Simulation summary

WS3 (P-1) by r²SCAN+rVV10 (remark: doubtful: it includes the strain energy of another functional's geometry) -> ΔEf -0.50 eV atom⁻¹
TiTa7 (P4/mmm), on the lattice of TiW7 by r2SCAN meta-GGA -> average DOS within approximately ±0.2 eV of the Fermi level 1.315 states/eV per atom
C11H20P2O3 (P1) by r²SCAN+D3(BJ) (remark: doubtful: the cell isn't fully relaxed) -> bulk modulus 8 GPa
Hf4PbC2Se (P-6m2) by r2SCAN meta-GGA -> average DOS within approximately ±0.2 eV of the Fermi level 0.273 states/eV per atom
Y3Ga2SiGe (Cm) by HSE06 hybrid DFT -> atomic volume 21.9 Å³/atom
cubic antiperovskite Sr3SnO, -1% (001) biaxial strain by TPSSh (remark: doubtful: the k-points may have missed a band edge, or a crossing of bands) -> calculated Eg 0.21 eV
BaSi4O9 (C2) by HSE06 hybrid DFT -> average distance from the Ba site to its 7 nearest neighbors 2.693 Å
Mg4Zn4TeSSe6 (Cm) by DFT (PBEsol) -> ΔEf -0.90 eV atom⁻¹
Fe6Al2O (Fm-3m), parallel spins by DFT (PBEsol) -> average DOS within approximately ±0.2 eV of the Fermi level 1.204 states/eV per atom, largest atomic spin magnetic moment 1.335 μ_B
LiVPO5 (Pnma) by DFT (PBEsol) -> net spin moment 0.12 μB/atom
AgInS2 (R-3m), pressure: 8 GPa by vdW-DF2 -> atomic volume 20.2 Å³/atom [observed: AgInS2 (R-3m) at ambient pressure: volume 19.76 Å³/atom (diffraction)]
FeCo5Pd (R3m), -1.6% axial strain in the [11-20] direction by r2SCAN meta-GGA -> net spin moment 1.73 μB/atom
FeAu8 (I4/mmm) by SevenNet-0 (machine-learned potential) -> ΔEf 0.07 eV atom⁻¹
PdNi2 (P-3m1) by WC -> ΔEf 0.08 eV atom⁻¹
FeNi5 (P4/mmm) by PET-OMat-S (machine-learned potential) -> atomic volume 10.9 Å³/atom
delafossite CuScO2 (R-3m) by r²SCAN+D3(BJ) -> ΔEf -2.61 eV atom⁻¹
Hf5Fe4Ge (P4/mmm) by MACE-MPA-0 (machine-learned potential) (remark: doubtful: the cell is unstable against strain in DFT) -> bulk modulus 121 GPa
Sc4WMn5 (P4/mmm) by DFT (PBEsol) -> bulk modulus 116 GPa
Lu2CCl2 (P-3m1), on the lattice of Sc2CCl2 by rVV10 -> electron effective mass 0.31 m₀
ZnAl3AsTe4 (P1) by mBJ -> calculated Eg 2.24 eV
CoPt4Ni3 (I4/mmm) by DFT (PBEsol) -> average DOS within approximately ±0.2 eV of the Fermi level 1.407 states/eV per atom, spin polarization ratio near the Fermi energy -58.10 %, VRH shear modulus G 108.7 GPa, Young's modulus E in the Hill approximation 285.1 GPa, C11 366.6 GPa, C12 207.0 GPa
NpP (Fm-3m) by HSE06 hybrid DFT -> average DOS within approximately ±0.2 eV of the Fermi level 0.609 states/eV per atom, spin polarization ratio near the Fermi energy 61.73 %, largest atomic spin magnetic moment 3.286 μ_B [observed: ordered moment 2.2 μB (for Np)]
MoSn4 (I-42m) by DFT-LDA (remark: doubtful: it includes the strain energy of another functional's geometry) -> ΔEf 0.07 eV atom⁻¹
Y4Hf3 (I4/mmm) by DFT (PBEsol) -> atomic volume 26.2 Å³/atom